Simulation summary

| Formula | Space group | System | Theory | Remark | Result | measured |
|---|---|---|---|---|---|---|
| Fe9PtNi2 | P4/mmm, #123 | - | GGA-PBEsol | - | lattice parameter a 3.907 Å; lattice constant c 9.090 Å; crystal density 9.752 g/cm^3; avg. NN distance r_NN 2.446 Å | - |
| LaIn3 | Pm-3m, #221 | - | GGA-PBEsol | - | lattice parameter a 4.706 Å; crystal density 7.703 g/cm^3; avg. NN distance r_NN 3.327 Å | a = 4.739 Å |
| TiBiFe2O6 | R3, #146 | +1% biaxial strain parallel to (0001) | GGA-PBEsol | - | lattice parameter a 5.322 Å; lattice constant c 13.88 Å; crystal density 6.796 g/cm^3; avg. NN distance r_NN 1.992 Å; minimum distance from Fe to its nearest neighbors 1.958 Å; longest Fe–neighbour distance in the first coordination sphere 2.173 Å | - |
| Tb3VCd5 | R-3 | - | GGA-PBE | - | lattice parameter a 8.844 Å; lattice constant c 19.35 Å | - |
| NaMnO2 | P-1 | - | GGA-PBEsol | - | lattice parameter a 2.830 Å; lattice constant b 3.182 Å; lattice constant c 5.525 Å; crystal density 4.252 g/cm^3; avg. NN distance r_NN 2.014 Å; minimum distance from Na to its nearest neighbors 2.345 Å | NaMnO2 (β, Pmmn): density 4.2 g/cm³ |
| SnGeSe2 | Pmn21 | - | rev-vdW-DF2 | - | lattice parameter a 4.037 Å; lattice constant b 11.33 Å; lattice constant c 4.447 Å; crystal density 5.703 g/cm^3; avg. NN distance r_NN 2.684 Å; minimum distance from Se to its nearest neighbors 2.580 Å | - |
| Hf3TiC4 | P4/mmm | - | GGA-PBEsol | - | lattice parameter a 3.215 Å; lattice constant c 9.060 Å; crystal density 11.20 g/cm^3; avg. NN distance r_NN 2.222 Å | - |
| Sr2CdAlBi4 | I-4m2, #119 | -1.5% biaxial strain parallel to (001) | GGA-PBE | - | lattice parameter a 4.727 Å; lattice constant c 22.31 Å; crystal density 7.665 g/cm^3; avg. NN distance r_NN 3.211 Å; minimum distance from Bi to its nearest neighbors 3.012 Å; longest Bi–neighbour distance in the first coordination sphere 3.494 Å | - |
| Ni3Fe | Pmmn, #59 | - | GGA-PBE | - | lattice parameter a 4.062 Å; lattice constant b 5.022 Å; lattice constant c 4.355 Å; crystal density 8.670 g/cm^3; avg. NN distance r_NN 2.489 Å; minimum Ni–neighbor distance d_min 2.486 Å | - |
| ordered Al0.5Ga0.5N | P4/mmm, #123 | uniaxially strained by +0.5% along [110] | GGA-PBEsol | - | lattice parameter a 2.932 Å; lattice constant c 4.137 Å; crystal density 5.823 g/cm^3; avg. NN distance r_NN 2.067 Å; minimum distance from Al to its nearest neighbors 2.067 Å; longest Al–neighbour distance in the first coordination sphere 2.080 Å | - |
| TaRe | Cmmm, #65 | uniaxially strained by +0.5% along [010] | LDA | - | lattice parameter a 3.139 Å; lattice constant b 4.532 Å; lattice constant c 4.396 Å; crystal density 19.50 g/cm^3; avg. NN distance r_NN 2.701 Å; minimum distance from Ta to its nearest neighbors 2.701 Å | - |
| LiPt2Sn | P6_3/mmc, #194 | +1.5% biaxial strain parallel to (0001) | r²SCAN | - | lattice parameter a 4.533 Å; lattice constant c 8.036 Å; crystal density 11.98 g/cm^3; avg. NN distance r_NN 2.660 Å; minimum distance from Li to its nearest neighbors 2.648 Å; longest Li–neighbour distance in the first coordination sphere 3.299 Å | - |
| BiSbSeTe2 | C2/m | -0.8% biaxial strain in the (100) plane | r2SCAN+D3(BJ) | - | lattice parameter a 20.73 Å; lattice constant b 4.214 Å; lattice constant c 7.311 Å; crystal density 6.963 g/cm^3; avg. NN distance r_NN 2.990 Å; minimum distance from Sb to its nearest neighbors 2.949 Å | - |
| BaSrTi2O6 | Pm, #6 | uniaxially strained by +2.25% along [010] | GGA-PBEsol | doubtful: the cells may differ in a second way, such as a distortion that only some of them made, so their differences needn't come from the stated change | lattice parameter a 3.939 Å; lattice constant c 3.917 Å; avg. NN distance r_NN 2.094 Å; minimum distance from Ti to its nearest neighbors 1.884 Å; longest Ti–neighbour distance in the first coordination sphere 2.056 Å; ⟨ε_⊥⟩ -0.701 % | - |
| Ruddlesden-Popper Sr2SnO4 | I4/mmm, #139 | - | r²SCAN | - | lattice parameter a 4.063 Å; lattice constant c 12.66 Å; crystal density 5.690 g/cm^3; avg. NN distance r_NN 2.150 Å; minimum distance from O to its nearest neighbors 2.031 Å; longest O–neighbour distance in the first coordination sphere 2.066 Å | a = 4.037, c = 12.53 Å (K2MgF4 type) |
| TaNb3As2P2 | Cm, #8 | uniaxially strained by -1.6% along [010] | GGA-PBE | - | lattice parameter a 12.13 Å; lattice constant b 3.349 Å; lattice constant c 6.871 Å; crystal density 8.324 g/cm^3; avg. NN distance r_NN 2.556 Å; minimum distance from As to its nearest neighbors 2.606 Å | - |
| 1T-PtSe2 | - | - | rev-vdW-DF2 | - | lattice parameter a 3.785 Å; lattice constant c 4.971 Å; crystal density 9.505 g/cm^3; avg. NN distance r_NN 2.539 Å | a = 3.728, c = 5.031 Å (diffraction), density 9.53 g/cm³ |
| Hf3Nb5N8 | Pmm2, #25 | - | GGA-PBEsol | - | lattice parameter a 3.016 Å; lattice constant b 10.94 Å; lattice constant c 5.231 Å; crystal density 10.70 g/cm^3; avg. NN distance r_NN 2.199 Å | - |
| ilmenite-type MnSnO3 | R-3 | -0.75% uniaxial strain along [1-100] | GGA-PBEsol | - | lattice parameter a 5.332 Å; lattice constant c 14.47 Å; crystal density 6.164 g/cm^3; avg. NN distance r_NN 2.058 Å; minimum distance from Sn to its nearest neighbors 2.046 Å; longest Sn–neighbour distance in the first coordination sphere 2.132 Å | unstrained MnSnO3 (R-3): a = 5.359, c = 14.505 Å (diffraction) |
| LiCo3C | Pm-3m, #221 | magnetic ordering: ferromagnetic | GGA-PBE | - | lattice parameter a 3.734 Å; crystal density 6.245 g/cm^3; avg. NN distance r_NN 2.022 Å | - |
| Mo4Te7S | Cm | -1.5% biaxial strain in the (001) plane | rev-vdW-DF2 | - | lattice parameter a 28.16 Å; lattice constant b 3.433 Å; lattice constant c 6.061 Å; crystal density 7.581 g/cm^3; avg. NN distance r_NN 2.646 Å; minimum distance from S to its nearest neighbors 2.426 Å | - |
| Ba2RuNbO6 | P4/mmm, #123 | - | GGA-PBE | - | lattice parameter a 4.099 Å; lattice constant c 8.095 Å; crystal density 6.895 g/cm^3; avg. NN distance r_NN 2.173 Å | - |
| MnCo3 | Pm-3m, #221 | - | r²SCAN | - | lattice parameter a 3.608 Å; crystal density 8.195 g/cm^3; avg. NN distance r_NN 2.551 Å | - |
| Ti2SiGe | Pmmm | at 15 GPa | GGA-PBE | - | lattice parameter a 3.574 Å; lattice constant b 3.731 Å; lattice constant c 4.181 Å; crystal density 5.851 g/cm^3; avg. NN distance r_NN 2.583 Å; minimum distance from Si to its nearest neighbors 2.583 Å | - |